| crystal | symmetry | system | observed | theory | remark | result |
|---|---|---|---|---|---|---|
| Au5AgSn6 | P-3m1 | - | - | r2SCAN meta-GGA | - | atomic volume 23.0 Å^3/atom |
| LiGaO2 | P4/mmm | - | - | MS2 | doubtful: it includes the strain energy of another functional's geometry | formation energy -1.85 eV atom⁻¹ |
| ordered Sn0.375Ge0.625 | Pm, no. 6 | - | - | GGA-PBEsol | - | atomic volume 27.1 Å^3/atom |
| ordered PbGe0.25Sn0.75 | Cm, no. 8 | - | - | PET-OMat-S (machine-learned potential) | - | formation energy 0.18 eV atom⁻¹ |
| ordered W0.5Mo0.5 | Cmmm, no. 65 | uniaxially strained by -1.6% along [001] | - | LDA (VWN) | - | DOS within ~0.2 eV of EF 0.558 states/eV per atom; average electron speed at the Fermi level 7.583 10⁵ m/s |
| c-ZrO2 | - | under 5 GPa pressure | ZrO2 (monoclinic, P21/c) at ambient pressure: smallest direct gap = 5.3 eV (electron energy loss spectroscopy) | GW (G₀W₀@LDA) | - | computed Eg^dir 5.313 eV |
| InGaPSb | Pmm2, no. 25 | biaxially strained by -1% in the (001) plane | - | DFT-LDA | - | atomic volume 26.0 Å^3/atom |
| Si4GeC3 | Cm, no. 8 | +1.5% strain along [010], no Poisson relaxation | - | revPBE | - | DOS within ~0.2 eV of EF 0.109 states/eV per atom |
| AgInSTe | I212121 | -2.25% uniaxial strain along [010], other dimensions held | - | PET-MAD-S 1.6 (machine-learned potential) | - | strain energy 2.877 meV/atom; applied uniaxial stress (σ > 0 for tension) -1.439 GPa |
| BaPbTi2S6 | P4/mmm, no. 123 | - | - | GGA-PBEsol | - | atomic volume 21.2 Å^3/atom |
| La2O2Se | P-3m1 | - | a = 4.07, c = 7.124 Å (diffraction) | GGA-PBEsol | - | volumetric mass density 6.415 g/cm³; average nearest-neighbor distance 2.531 Å; a-axis lattice constant 4.047 Å; c 7.094 Å; mean distance between the lanthanum site and the 4 closest atoms 2.411 Å |
| ordered AlAs0.5Sb0.5 | P-4m2, no. 115 | - | - | PBE+D3 | - | electron effective mass m* 0.13 m_0 |
| Al3B5As8 | Pm, no. 6 | - | - | vdW-DF-cx | doubtful: it includes the strain energy of another functional's geometry | formation energy 0.17 eV atom⁻¹ |
| Mo4SeTe7 | P3m1 | -0.5% uniaxial strain along [1-100] | - | rev-vdW-DF2 | - | a-axis lattice constant 3.505 Å; c 27.98 Å; volumetric mass density 7.538 g/cm³; average nearest-neighbor distance 2.704 Å; minimum first-shell coordination distance d_min of Mo 2.573 Å; longest Mo bond length in the first coordination shell 2.743 Å |
| RuNiGeSi | Pm, no. 6 | - | - | GGA-PBEsol | - | volumetric mass density 8.145 g/cm³; average nearest-neighbor distance 2.366 Å; a-axis lattice constant 5.577 Å; b-axis length 3.041 Å; c 6.263 Å; lattice parameter β (conventional cell) 90.43 ° |
| Pt2ZrS5Se | P3m1, no. 156 | - | - | PBE+D3(BJ) | - | volumetric mass density 6.900 g/cm³; average nearest-neighbor distance 2.463 Å; a-axis lattice constant 3.610 Å; c 15.36 Å; mean distance between the platinum site and the 6 closest atoms 2.425 Å |
| WNi | P4/mmm, no. 123 | biaxially strained by -1.2% in the (001) plane | - | r2SCAN meta-GGA | doubtful: the average over energy may be far from the value at the Fermi level itself, and can even change the other way | DOS within ~0.2 eV of EF 0.960 states/eV per atom |
| α-Ta2C | - | biaxially strained by -2% in the (0001) plane | unstrained Ta2C (P-3m1): volume = 13.77 Å³/atom (293 K, diffraction) | PET-OMat-S (machine-learned potential) | - | atomic volume 13.6 Å^3/atom |
| HoFe4In6 | I-42m, no. 121 | - | - | GGA-PBE | - | a-axis lattice constant 6.804 Å; c 9.787 Å |
| delafossite CuRhO2 | R-3m, no. 166 | biaxially strained by +2.4% in the (0001) plane | - | GGA-PBE | - | εzz (z normal to the (0001) plane) -1.781 % |
| Li3NbS4 | P-43m | - | - | GGA-PBE | - | electron effective mass m* 2.00 m_0 |
| ThCu2Sn2 | P4/nmm, no. 129 | - | - | r2SCAN meta-GGA | - | formation energy -0.37 eV atom⁻¹ |
| In2Ga2AlAs5 | R3m, no. 160 | +2% strain along [1-100], no Poisson relaxation | - | GGA-PBE | - | strain energy 3.103 meV/atom; applied uniaxial stress (σ > 0 for tension) 1.956 GPa |
| SmGd | P63/mmc, no. 194 | - | - | MACE-MPA-0 (machine-learned potential) | - | wavenumber of the lowest-lying optical phonon at the Brillouin zone centre (negative if imaginary) 41.86 cm^-1 |